Computed values

[r2SCAN meta-GGA] orthorhombic TiMoGe2Si2 (space group Amm2, No. 38), under uniaxial strain of +2% in the [001] direction: DOS near EF (about ±0.2 eV) = 0.401 states/eV per atom, strain energy Es = 5.373 meV atom⁻¹, axial stress under uniaxial loading (tensile positive) = 5.909 GPa
[PBEsol+U] tetragonal TmBi2O4Br (space group P4/mmm, No. 123), (001) in-plane biaxial strain of +0.75%: calculated bandgap energy = 1.2 eV
[DFT (PBEsol)] cubic MnCu4In (space group F-43m, No. 216), under uniaxial strain of +1% in the [110] direction: DOS near EF (about ±0.2 eV) = 0.309 states/eV per atom, spin polarization around the Fermi energy = 41.68 %, maximum spin magnetic moment on a single atom = 3.950 μ_B, strain energy Es = 0.541 meV atom⁻¹, axial stress under uniaxial loading (tensile positive) = 1.320 GPa [measured: unstrained MnCu4In (P63mc): ordered moment 4.5 μB (for Mn, at 22 K, by neutron diffraction)]
[HSE06 hybrid DFT] Mg2GeO4 (space group Fd-3m), +3% uniaxial strain along [001], other dimensions held: calculated smallest valence-to-conduction band gap at the same k-point = 5.009 eV, strain energy Es = 7.752 meV atom⁻¹, axial stress under uniaxial loading (tensile positive) = 7.981 GPa [measured: Mg2GeO4 (spinel, Fd-3m): optical gap 5.1 eV (film, spectroscopic ellipsometry)]
[r2SCAN meta-GGA] monoclinic ZnAl3 (space group C2/m, No. 12): calculated bandgap energy = 0.0 eV
[HSE06 hybrid DFT] tetragonal Nb4Mo (space group I4/m, No. 87): elastic stiffness coefficient c33 = 292.3 GPa, elastic stiffness coefficient c44 = 9.67 GPa, polycrystalline Poisson's ratio ν (Hill average) = 0.431, longitudinal acoustic velocity (polycrystalline average) = 5.097 km s⁻¹, S-wave velocity of the polycrystalline material = 1.772 km s⁻¹, elastic Debye temperature θD = 231.9 K
[DFT (PBEsol)] MgAuCuSn (space group F-43m): DOS near EF (about ±0.2 eV) = 0.296 states/eV per atom, mean magnitude of the group velocity on the Fermi surface = 9.346 10⁵ m/s, direction-averaged Drude plasma frequency = 6.160 eV, direction-averaged resistivity scaling figure of merit (ρ0λ) = 12.82 10⁻¹⁶ Ω m²
[MN15] zinc-blende CdSe (space group F-43m), +3% uniaxial strain along [111], other dimensions held: calculated bandgap energy = 2.3 eV [measured: unstrained CdSe (sphalerite, F-43m): band gap 1.7 eV (300 K, direct)]
[r²SCAN+rVV10] tetragonal CaRuO4 (space group I41/a, No. 88), (001) in-plane biaxial strain of +1%: maximum spin magnetic moment on a single atom = 0.904 μ_B, strain energy Es = 1.443 meV atom⁻¹, mean in-plane stress σ∥ (positive = tensile) = 1.797 GPa
[DFT (PBEsol)] Sn7Si (space group R3m), -0.75% biaxial strain in the (11-20) plane: DOS near EF (about ±0.2 eV) = 0.076 states/eV per atom, strain energy Es = 0.972 meV atom⁻¹, mean in-plane stress σ∥ (positive = tensile) = -0.658 GPa
[DFT (PBEsol)] tetragonal Hg2Zn2Se3Te (space group P-4m2, No. 115): elastic stiffness coefficient c44 = 20.10 GPa, polycrystalline Poisson's ratio ν (Hill average) = 0.359, longitudinal acoustic velocity (polycrystalline average) = 3.325 km s⁻¹, S-wave velocity of the polycrystalline material = 1.559 km s⁻¹, elastic Debye temperature θD = 174.8 K
[DFT (PBEsol)] monoclinic Sn2PbS2I2 (space group C2/m, No. 12): maximum zone-centre phonon frequency ω_max of the modelled cell = 234.7 cm^-1, Pb3S2I2–Sn3S2I2 mixing energy (C2/m endmembers as reference) = -2.418 meV atom⁻¹
[optB88-vdW] orthorhombic In2Al3As3P2 (space group Imm2, No. 44), external pressure of 8 GPa: calculated smallest valence-to-conduction band gap at the same k-point = 1.226 eV
[DFT (PBEsol)] orthorhombic PtNiGeSi (space group Pmn21, No. 31): lowest zone-center optical phonon frequency (negative if imaginary) = 74.43 cm^-1, total EPC strength λ = 0.297, electron mean free path at 300 K = 8.839 nm
[DFT (PBEsol)] trigonal SnPb3CGe3 (space group P3m1, No. 156): volume per atom = 27 Å3/atom
[PET-OMAD-S (machine-learned potential)] monoclinic discandium trisulfide (space group C2/c, No. 15): volume per atom = 20 Å3/atom
[r2SCAN meta-GGA] trigonal CsRbCd2P2 (space group P-3m1, No. 164) (remark: without LO-TO splitting): highest optical phonon frequency at Γ = 266 cm^-1
[DFT (PBEsol)] hexagonal BaMgPH (space group P63mc, No. 186): lowest zone-center optical phonon frequency (negative if imaginary) = 67.94 cm^-1, ⟨ε∞⟩ = 7.117, isotropically averaged refractive index n(λ → ∞) = 2.668
[HISS] CaCoRuGe2 (space group I-4m2): lowest zone-center optical phonon frequency (negative if imaginary) = 160.2 cm^-1
[r²SCAN+D3(BJ)] trigonal potassium tellurate(IV) (space group P321, No. 150): calculated smallest valence-to-conduction band gap at the same k-point = 4.051 eV
[HSE06+D3] trigonal HfPtSSe3 (space group P3m1, No. 156), +4.5% (0001) biaxial strain, out-of-plane dimension fixed: lowest zone-center optical phonon frequency (negative if imaginary) = 15.21 cm^-1
[r2SCAN meta-GGA] tetragonal La3O4At (space group P4/mmm, No. 123): static dielectric constant = 17
[DFT (PBEsol)] rhombohedral WTiCN (space group R3m, No. 160), external pressure of 7.5 GPa: lowest zone-center optical phonon frequency (negative if imaginary) = 182.2 cm^-1
[r2SCAN meta-GGA] Cu2FeCl4 (space group I-42m): net magnetic moment μ = 0.0 μB/atom
[HSE06 hybrid DFT] rhombohedral VTa2N3 (space group R32, No. 155): DOS near EF (about ±0.2 eV) = 0.025 states/eV per atom, GH = 267.6 GPa, VRH-averaged elastic modulus E = 646.5 GPa, elastic stiffness coefficient c11 = 685.2 GPa, elastic stiffness coefficient c12 = 220.5 GPa, elastic stiffness coefficient c13 = 146.2 GPa
[DFT (PBEsol)] tetragonal In2AlNAs2 (space group I-4m2, No. 119): GH = 33.71 GPa, VRH-averaged elastic modulus E = 88.54 GPa, elastic stiffness coefficient c11 = 134.2 GPa, elastic stiffness coefficient c12 = 43.01 GPa, elastic stiffness coefficient c13 = 63.61 GPa, elastic stiffness coefficient c33 = 103.4 GPa
[LMBJ] NaAlSe2 (space group C2) (remark: doubtful: the run may have ended in a false, metastable or unconverged electronic or spin state): calculated smallest valence-to-conduction band gap at the same k-point = 5.146 eV
[vdW-DF-cx] orthorhombic VMo (space group Cmmm, No. 65), in the VAl lattice: calculated bandgap energy = 0.0 eV
[PET-OMat-S (machine-learned potential)] rhombohedral V2WC2 (space group R3m, No. 160): GH = 128.9 GPa, VRH-averaged elastic modulus E = 332.2 GPa, elastic stiffness coefficient c11 = 454.3 GPa, elastic stiffness coefficient c12 = 130.8 GPa, elastic stiffness coefficient c13 = 192.8 GPa, elastic stiffness coefficient c33 = 416.9 GPa
[HSE06 hybrid DFT] TiWZn4 (space group F-43m): volume per atom = 14 Å3/atom
[PBEsol+DMFT] monoclinic FeC2N2Se2 (space group C2/m, No. 12) (remark: not the ground state): maximum dynamically screened moment of a d shell in the paramagnetic state = 3.770 μ_B, maximum equal-time d-shell moment = 3.813 μ_B
[SCAN+rVV10] tetragonal RhCu2Al (space group P4mm, No. 99): volume per atom = 12 Å3/atom